DFT results

Nb2RuNi (P4/mmm)
functional: r²SCAN
density of electronic states g(E) within roughly 0.2 eV on either side of the Fermi level: 0.854 states/eV per atom
average Fermi velocity: 5.102 10⁵ m/s

Cu1 Ge1 Sr2 (R3m, No. 160)
functional: OFR2
density of electronic states g(E) within roughly 0.2 eV on either side of the Fermi level: 0.749 states/eV per atom
average Fermi velocity: 2.960 10⁵ m/s

ordered Sn₀.₂₅Ge₀.₇₅ (P4̄m2, No. 115)
functional: r2SCAN-L
density of electronic states g(E) within roughly 0.2 eV on either side of the Fermi level: 0.038 states/eV per atom

Ba1 K1 O6 Ta2 (Fm3̄m, No. 225)
functional: r²SCAN
density of electronic states g(E) within roughly 0.2 eV on either side of the Fermi level: 0.168 states/eV per atom

Cu2 Ga2 La1 Sc1 (P3̄m1, No. 164), at 3 GPa
functional: r²SCAN
density of electronic states g(E) within roughly 0.2 eV on either side of the Fermi level: 0.481 states/eV per atom

NiAg2Zn3 (P4/mmm)
functional: optB88-vdW
density of electronic states g(E) within roughly 0.2 eV on either side of the Fermi level: 0.382 states/eV per atom

SrMgAl4 (P6/mmm), on the lattice of SrMgGa4
functional: PBEsol+D3
density of electronic states g(E) within roughly 0.2 eV on either side of the Fermi level: 0.453 states/eV per atom

Y2ZnSb (Amm2)
functional: HISS+SOC
density of electronic states g(E) within roughly 0.2 eV on either side of the Fermi level: 0.505 states/eV per atom
average Fermi velocity: 4.301 10⁵ m/s

Rh1 Sr2 (Fm3̄m, No. 225)
functional: HSE
density of electronic states g(E) within roughly 0.2 eV on either side of the Fermi level: 0.793 states/eV per atom
average Fermi velocity: 4.227 10⁵ m/s

C15 Laves phase TaV₂, -3% uniaxial strain along [110], other dimensions held
functional: LDA
density of electronic states g(E) within roughly 0.2 eV on either side of the Fermi level: 1.394 states/eV per atom

C2 N1 Zr6 (P3̄1m, No. 162)
functional: optB88-vdW
density of electronic states g(E) within roughly 0.2 eV on either side of the Fermi level: 0.940 states/eV per atom

Ga1 Te1 Y2 (R3̄m, No. 166)
functional: HSE
density of electronic states g(E) within roughly 0.2 eV on either side of the Fermi level: 0.339 states/eV per atom
average Fermi velocity: 6.289 10⁵ m/s

NiAg2In (I4/mmm), on the lattice of AuAg2In
functional: GGA-PBEsol
density of electronic states g(E) within roughly 0.2 eV on either side of the Fermi level: 0.515 states/eV per atom
maximum spin magnetic moment on a single atom: 0.000 Bohr magnetons

In2 La1 Pd1 Si1 (Imm2, No. 44)
functional: MS1
density of electronic states g(E) within roughly 0.2 eV on either side of the Fermi level: 0.243 states/eV per atom

RuPt3 (P4/mmm)
functional: r²SCAN
density of electronic states g(E) within roughly 0.2 eV on either side of the Fermi level: 1.280 states/eV per atom

Mg1 Rh1 Sc1 (P6̄2m, No. 189)
functional: HSE
density of electronic states g(E) within roughly 0.2 eV on either side of the Fermi level: 0.468 states/eV per atom

Cu1 Sc1 Si1 (P6₃/mmc, No. 194), -1.6% biaxial strain in the (0001) plane
functional: r²SCAN
density of electronic states g(E) within roughly 0.2 eV on either side of the Fermi level: 0.427 states/eV per atom
elastic strain energy: 6.025 meV atom⁻¹
mean in-plane stress σ_∥ (positive = tensile): -3.716 GPa

Ni1 Si2 (Fm3̄m, No. 225), +0.75% biaxial strain in the (110) plane
functional: r²SCAN
density of electronic states g(E) within roughly 0.2 eV on either side of the Fermi level: 0.274 states/eV per atom
average Fermi velocity: 6.616 10⁵ m/s
elastic strain energy: 1.390 meV atom⁻¹
mean in-plane stress σ_∥ (positive = tensile): 2.170 GPa

Ni2 V1 Zn1 (P4/mmm, No. 123)
functional: vdW-DF-cx
density of electronic states g(E) within roughly 0.2 eV on either side of the Fermi level: 0.659 states/eV per atom
average Fermi velocity: 3.718 10⁵ m/s

Al3 Pt2 Y1 (P6/mmm, No. 191)
functional: vdW-DF3-opt2
density of electronic states g(E) within roughly 0.2 eV on either side of the Fermi level: 0.406 states/eV per atom

Ir1 Mg1 Rh1 Zr1 (F4̄3m, No. 216), on the lattice of MgTiIrRh
functional: GGA-PBEsol
density of electronic states g(E) within roughly 0.2 eV on either side of the Fermi level: 0.202 states/eV per atom
average Fermi velocity: 4.859 10⁵ m/s
orientationally averaged unscreened plasma frequency: 2.942 eV
product of resistivity and electron mean free path, averaged over directions: 34.07 10⁻¹⁶ Ω m²

As1 Bi2 Sb1 Y4 (P2/m, No. 10)
functional: r²SCAN
density of electronic states g(E) within roughly 0.2 eV on either side of the Fermi level: 0.114 states/eV per atom

Pb1 Te3 (P4/mmm, No. 123)
functional: HSE
remark: doubtful
density of electronic states g(E) within roughly 0.2 eV on either side of the Fermi level: 0.320 states/eV per atom
average Fermi velocity: 12.59 10⁵ m/s

Ge2 La2 Sc1 (Immm, No. 71)
functional: r²SCAN
density of electronic states g(E) within roughly 0.2 eV on either side of the Fermi level: 0.867 states/eV per atom
orientationally averaged unscreened plasma frequency: 2.715 eV
product of resistivity and electron mean free path, averaged over directions: 23.36 10⁻¹⁶ Ω m²

Al2 Co1 Ir1 (Fm3̄m, No. 225), on the lattice of IrRhAl2
functional: GGA-PBEsol
density of electronic states g(E) within roughly 0.2 eV on either side of the Fermi level: 0.482 states/eV per atom
average Fermi velocity: 3.278 10⁵ m/s
maximum spin magnetic moment on a single atom: 0.087 Bohr magnetons
orientationally averaged unscreened plasma frequency: 4.198 eV
product of resistivity and electron mean free path, averaged over directions: 17.29 10⁻¹⁶ Ω m²

Ni1 Pt1 (R3̄m, No. 166), +0.5% biaxial strain in the (11-20) plane
functional: LDA+SOC
density of electronic states g(E) within roughly 0.2 eV on either side of the Fermi level: 1.649 states/eV per atom
maximum spin magnetic moment on a single atom: 0.694 Bohr magnetons
maximum absolute local orbital moment: 0.066 Bohr magnetons
observed: unstrained Ni0.5Pt0.5 (alloy, Fm-3m): ordered moment = 0.28 μB (for Ni, magnetic diffuse neutron scattering)

Al1 W1 (Fd3̄m, No. 227)
functional: AM05
density of electronic states g(E) within roughly 0.2 eV on either side of the Fermi level: 0.231 states/eV per atom
average Fermi velocity: 4.401 10⁵ m/s

Ra2Fe4AsP3 (Amm2)
functional: r²SCAN
density of electronic states g(E) within roughly 0.2 eV on either side of the Fermi level: 0.510 states/eV per atom

Ge1 Hf2 (I4/mcm, No. 140), +3% shear strain between [001] and [110]
functional: r2SCAN+rVV10
density of electronic states g(E) within roughly 0.2 eV on either side of the Fermi level: 0.322 states/eV per atom

Al1 Cu1 Ni2 (P4/mmm, No. 123)
functional: SOGGA11
density of electronic states g(E) within roughly 0.2 eV on either side of the Fermi level: 0.326 states/eV per atom
average Fermi velocity: 3.818 10⁵ m/s

Al4 Ir3 Pt1 (Pmmm, No. 47)
functional: GGA-PBEsol
density of electronic states g(E) within roughly 0.2 eV on either side of the Fermi level: 0.213 states/eV per atom
G_VRH: 112.4 GPa
Hill-averaged Young's modulus: 290.7 GPa
ν_H: 0.293
speed of sound (longitudinal, polycrystalline): 5.357 km/s
aggregate shear-wave velocity V_S: 2.897 km/s

ZrRhNiCu (Pmmm)
functional: SG4
density of electronic states g(E) within roughly 0.2 eV on either side of the Fermi level: 0.315 states/eV per atom
average Fermi velocity: 2.904 10⁵ m/s